Computed values

PET-OMat-S (machine-learned potential) run on tetragonal ZnLiAg2 (space group P4/mmm) finished: volume per atom = 15.9 Å3/atom
r²SCAN run on monoclinic In3ScY2N6 (space group C2), C on the N site (CN) (site 3 of 3), 16.7% C doping finished: net spin magnetization integrated over the cell = 1 Bohr magnetons, highest spin moment of any atom = 0.363 Bohr magnetons
PBEsol run on tetragonal MoGeSi(110) surface (space group I4mm), 4.6 Å thick film finished: γ_surf = 2.10 J m-2
HSE06@PBE run on rhombohedral CdSrF4 (space group R-3m) finished: calculated E_g = 6.25 eV
PBE run on rhombohedral AlGaO3(0001) surface (space group R-3), 13.4 Å thick film finished: CBM depth below vacuum = 2.93 eV
PBEsol run on ZnIn2Se4 (space group Aem2) finished: calculated E_g = 0.85 eV [experiment: ZnIn2Se4 (I-4): band gap 1.82 eV]
PBE run on rhombohedral In4AuPt(11-20) surface (space group R-3m), 9.3 Å thick film (remark: doubtful) finished: N(E) within ~0.2 eV of E_F = 0.523 states/eV per atom
PBE+D4 run on 4H-silicon carbide (remark: doubtful: it includes the strain energy of another functional's geometry) finished: E_form = -0.33 eV atom⁻¹ [experiment: formation enthalpy -66.6 kJ/mol (4H)]
PBE+D4 run on cubic SrH2 (strontium hydride) (space group Fm-3m), (311) surface, 10.6 Å thick film finished: CBM depth below vacuum = 1.94 eV
HSE06 run on trigonal ZnMg2O3(10-10) surface (space group P-3m1), 7.8 Å thick film finished: calculated min. direct gap = 1.177 eV
PBEsol run on cubic Rb2SbBr6 (rubidium hexabromoantimonate(IV)) (space group Fm-3m) finished: unit-cell parameter a = 10.62 Å [experiment: a = 10.67 Å (K2PtCl6 type)]
HSE06@PBE run on β-germanium nitride(0001) surface, 4.6 Å thick film finished: ionisation energy = 6.91 eV
optB86b-vdW run on cubic KI (potassium iodide) (space group Pm-3m), (110) surface, 15.4 Å thick film finished: ionisation energy = 5.15 eV [experiment: KI (Fm-3m): ionisation energy 7.19 eV (photoelectric threshold)]
PBEsol run on spinel sodium molybdate, neutral missing O atom (VO), 28-atom supercell, elemental reference states finished: formation energy = 5.21 eV
PBE+D3(BJ) run on monoclinic In2GeSiO7 (space group Cm), neutral missing O atom (VO) (site 3 of 5), 33-atom supercell, elemental reference states (remark: doubtful: it includes the strain energy of another functional's geometry) finished: formation energy = 3.50 eV
r²SCAN run on trigonal In2NAs (space group P3m1), S on the N site (SN), 1/9 substitution finished: N(E) within ~0.4 eV of E_F = 0.129 states/eV per atom
PBEsol run on SnGe2SiO8 (space group Pmmn) finished: m_e* = 0.25 m₀
HSE06 run on HfSSe (space group P3m1), sheet, 4 layers (remark: doubtful) finished: ionisation energy = 6.09 eV
r2SCAN+SOC run on In2CuAu3, (110)-oriented film, ~8 Å thick, outermost In replaced by Al (remark: doubtful) finished: N(E) within ~0.2 eV of E_F = 0.329 states/eV per atom
MACE-MPA-0 (machine-learned potential) run on hexagonal WTaTe4 (space group P-6m2), neutral missing Te atom (VTe) (next to 3 W), 24-atom supercell, elemental reference states (remark: doubtful: it includes the strain energy of another functional's geometry) finished: formation energy = 2.39 eV
r²SCAN run on hexagonal SnFe3(0001) surface (space group P63/mmc), 8.5 Å thick film finished: magnetic moment = 1.95 μB/atom
r²SCAN run on α-cesium lead iodide finished: reciprocal of the direction-averaged inverse hole effective mass = 0.155 m₀
HSE06@PBE run on wurtzite InP (space group P63mc), (11-20) surface, 6.3 Å film finished: ionisation energy = 5.87 eV [experiment: InP (phase not stated): ionisation energy 5.69 eV (photothreshold)]
r2SCAN+rVV10 run on rhombohedral InBP2(11-20) surface (space group R3m), 5.4 Å thick film finished: CBM depth below vacuum = 4.09 eV